tetragonal PTO | r2SCAN | volume 13.2 Å³/atom; vs lab value: volume 12.63 Å³/atom (diffraction)
tetragonal Zr₂Co (I4/mcm) | r2SCAN+rVV10 | volume 18.4 Å³/atom; vs lab value: volume 18.62 Å³/atom (diffraction)
orthorhombic KGaSnSe₄ (I222) | revPBE | volume 37.6 Å³/atom
cubic cesium lead trichloride (Pm3̄m) | PBE0 | volume 37.1 Å³/atom; vs lab value: volume 35.22 Å³/atom (diffraction)
rhombohedral Sc₃CrO₆ (R3̄) | PBE | volume 11.5 Å³/atom
tetragonal Cr₅B₃ (I4/mcm) | revPBE+D3 | volume 8.8 Å³/atom; vs lab value: volume 9.18 Å³/atom (diffraction)
monoclinic KCu₄AsS₄ (P2₁) | B3LYP (remark: it relaxed far from the starting structure) | volume 22.3 Å³/atom; vs lab value: volume 19.65 Å³/atom (293 K, diffraction)
trigonal RbAg₂SbS₄ (P3₂21) | rev-vdW-DF2 | volume 26.6 Å³/atom; vs lab value: volume 26.49 Å³/atom (diffraction)
monoclinic Ga₄SnSe₇ (Pc) | OFR2 | volume 26.2 Å³/atom; vs lab value: volume 26.25 Å³/atom (293 K, diffraction)
orthorhombic barium magnesium fluoride (BaMgF₄) (Cmc2₁) | PBE | volume 15.2 Å³/atom; vs lab value: volume 14.43 Å³/atom (10 K, diffraction)
monoclinic chlorate of potash | optB86b-vdW | volume 16.9 Å³/atom; vs lab value: volume 17.05 Å³/atom (diffraction)
thortveitite-type manganese(II) pyrophosphate | revPBE | volume 12.2 Å³/atom; vs lab value: volume 11.45 Å³/atom (diffraction)
W18O49 (P2/m) | revPBE | volume 13.7 Å³/atom; vs lab value: volume 13.13 Å³/atom (diffraction)
orthorhombic Rb₂AgVS₄ (Fddd) | vdW-DF2 | volume 30.3 Å³/atom; vs lab value: volume 28.16 Å³/atom (diffraction)
corundum-type Co₄Nb₂O₉ | HSE06 | volume 10.9 Å³/atom; vs lab value: volume 10.93 Å³/atom (297 K, diffraction)
Co2FeGa (Fm-3m) | BEEF-vdW | volume 11.9 Å³/atom; vs lab value: volume 11.80 Å³/atom (diffraction)
Fe2VSn (Fm-3m) | BLYP | volume 14.3 Å³/atom; vs lab value: volume 13.23 Å³/atom (diffraction)
pyrite-type RuS2 (Pa-3) | PBE | volume 15.0 Å³/atom; vs lab value: volume 14.72 Å³/atom (diffraction)
Heusler Pd₂TiSn | HSE06+D3 | volume 15.6 Å³/atom
monoclinic neodymium orthophosphate (NdPO₄) (P2₁/c) | vdW-DF3-opt2 | volume 12.2 Å³/atom; vs lab value: volume 12.14 Å³/atom (diffraction)
BaZnF4 (Cmc21) | HSE06+D3 | volume 14.7 Å³/atom; vs lab value: volume 14.93 Å³/atom (290 K, diffraction)
Nb3Au (Pm-3n) | HSEsol | volume 17.3 Å³/atom; vs lab value: volume 17.56 Å³/atom (diffraction)
alpha-beryllium sulphate | BLYP | volume 12.8 Å³/atom; vs lab value: volume 11.59 Å³/atom (diffraction)
AlB2-type erbium disilicide | r2SCANh | volume 18.4 Å³/atom